Compound	Symmetry	Case	Functional	Remark	Result	measured
I3 Np1	No. 63	sheet, 1L	rVV10	-	maximum atom-resolved spin moment 3.846 Bohr magnetons	-
Cs1 Cu1 F3	No. 127	-	DFT-HSE06	-	maximum atom-resolved spin moment 0.824 Bohr magnetons	-
VSnPt2Se8	P2/m	-	DFT-HSE06	-	maximum atom-resolved spin moment 1.881 Bohr magnetons	-
Mg1 O3 V1	No. 63	-	r2SCAN+D3(BJ)-ATM	-	maximum atom-resolved spin moment 0.789 Bohr magnetons	-
ScAgH4Cr2O10	P-1	neutral H interstitial, 36-atom cell	PBEsol+U	doubtful: differences from other cells or methods may come from unequal k-meshes, smearings or other settings	maximum atom-resolved spin moment 1.039 Bohr magnetons	-
Cl6 Hg1 K2 Mn1	No. 2	-	r2SCAN+rVV10	not the ground state	maximum atom-resolved spin moment 4.523 Bohr magnetons	-
Cr1 Na1 Se2	No. 160	-	DFT-PBEsol	-	maximum atom-resolved spin moment 2.942 Bohr magnetons	Cr1 Na1 Se2 (R-3m): ordered moment = 2.36 μB (for Cr, powder neutron diffraction)
Am1 Br1 O1	No. 129	-	LDA+U	-	maximum atom-resolved spin moment 5.316 Bohr magnetons	-
Mg4Ce2PtNi	Pm	-	PBEsol+SOC	-	maximum atom-resolved spin moment 0.420 Bohr magnetons; maximum absolute site-resolved orbital moment m_orb 0.432 Bohr magnetons	-
VMo2NbSe8	P-6m2	P substituting for Se (site 4 of 4), 1 in 24	HSE06+D3(BJ)	-	maximum atom-resolved spin moment 1.194 Bohr magnetons	-
Al5 Co1 Cu3 Ni1(110) surface	No. 99	film thickness 6.2 Å	r2SCAN+rVV10	-	maximum atom-resolved spin moment 1.284 Bohr magnetons	-
Cr1 Si1 Te3	No. 148	-	rev-vdW-DF2	-	maximum atom-resolved spin moment 3.023 Bohr magnetons	ordered moment = 2.8 μB (rhombohedral van der Waals layered, single crystal, for Cr, 2 K, isothermal magnetization)
Cr1 I3	-	sheet	BLYP	-	maximum atom-resolved spin moment 3.137 Bohr magnetons	-
BaSrRu2Te2O12	C2	-	mBEEF	-	maximum atom-resolved spin moment 1.516 Bohr magnetons	-
Ag2 As1 Mn2 S6(110) surface	No. 12	film thickness 15.2 Å	HSE12	not the ground state	maximum atom-resolved spin moment 3.881 Bohr magnetons	-
Ca2MnO4	-	(010) film, about 14 Å thick (on the ordered crystal's own axes), with Mg for the outermost Ca	DFT-HSE06	-	maximum atom-resolved spin moment 3.110 Bohr magnetons	-
Cr1 Li2 Na1 O4	No. 121	-	DFT-r2SCAN	-	maximum atom-resolved spin moment 0.839 Bohr magnetons	-
Ti5NbZn6	Immm	(001) surface, 5.9 Å film	DFT-PBEsol	doubtful	maximum atom-resolved spin moment 0.431 Bohr magnetons	-
Li1 Na3 Np1 O5	No. 8	-	DFT-HSE06	-	maximum atom-resolved spin moment 1.230 Bohr magnetons	-
perovskite YRuO3(100) surface	-	film thickness 5.8 Å	DFT-PBEsol	-	maximum atom-resolved spin moment 0.000 Bohr magnetons	-
Ca1 I2	No. 166	Se incorporated on the I sublattice, sublattice concentration 1/24	r2SCAN+D3(BJ)	doubtful: differences from other cells or methods may come from unequal k-meshes, smearings or other settings	maximum atom-resolved spin moment 0.651 Bohr magnetons	-
Rb1 Tb1 Te3 Zn1	No. 63	-	BEEF-vdW	not the ground state	maximum atom-resolved spin moment 5.654 Bohr magnetons	-
Ni1 O6 Sb2(100) surface	No. 136	film thickness 4.7 Å	DFT-PBEsol	-	maximum atom-resolved spin moment 1.512 Bohr magnetons	-
F8 Ni2 Sr1 Zn1	No. 65	-	DFT-PBEsol	-	maximum atom-resolved spin moment 1.676 Bohr magnetons	-